When IrGe (space group Pnma, orthorhombic) is calculated with AM05 (remark: doubtful: it includes the strain energy of another functional's geometry), the formation energy is -0.33 eV/atom. Experiment gives it a formation enthalpy of -66.2 kJ/mol (by direct synthesis calorimetry).

When Y3O2 (space group R-3m) is calculated with r2SCAN+rVV10, the formation energy is -2.49 eV/atom.

When Cd₂Hg₃S₄Se (space group Imm2, orthorhombic) is calculated with MS-PBEl (remark: doubtful: it includes the strain energy of another functional's geometry), the formation energy is -0.29 eV/atom.

We ran DFT-LDA on BaHgSi (space group P6₃/mmc, hexagonal) (remark: doubtful: it includes the strain energy of another functional's geometry) and found that its formation energy is -0.49 eV/atom.

We ran optB88-vdW on Rh₅Zn₄Al (space group P4/mmm, tetragonal) (remark: doubtful: it includes the strain energy of another functional's geometry) and found that its formation energy is -0.52 eV/atom.

When Co₆TiSi₄ (space group P6̄m2, hexagonal) is calculated with GGA-PBEsol, the formation energy is -0.64 eV/atom.

When L12-ordered Cu₃Ag is calculated with r2SCAN meta-GGA, the formation energy is 0.10 eV/atom.

We ran r2SCAN meta-GGA on Ba2TcS4 (space group I4/mmm) and found that its formation energy is -1.54 eV/atom.

We ran BEEF-vdW on Mg₅Y (space group P6/mmm, hexagonal) and found that its formation energy is 0.01 eV/atom.

We ran HSE06 hybrid DFT on ScTaMoIr (space group F4̄3m, cubic) and found that its formation energy is -0.53 eV/atom.

We ran GGA-PBEsol on Sc3Hf2TaCo6 (space group Cmmm) and found that its formation energy is -0.35 eV/atom.

When In3Ga2P5 (space group P4/mmm) is calculated with HSE06 hybrid DFT (remark: doubtful: it includes the strain energy of another functional's geometry), the formation energy is 0.12 eV/atom.

We ran r2SCAN+D4 on SbNS₂Cl₆ (space group Immm, orthorhombic) (remark: doubtful: it includes the strain energy of another functional's geometry) and found that its formation energy is -0.54 eV/atom.

We ran GGA-PBEsol on Mn₂NiAl₃ (space group P4/mmm, tetragonal) and found that its formation energy is -0.39 eV/atom.

When InAl₂N₂Sb (space group Cm, monoclinic) is calculated with r2SCAN meta-GGA, the formation energy is -0.52 eV/atom.

When BaRu₂GeP (space group I4mm, tetragonal) is calculated with GGA-PBEsol, the formation energy is -0.73 eV/atom.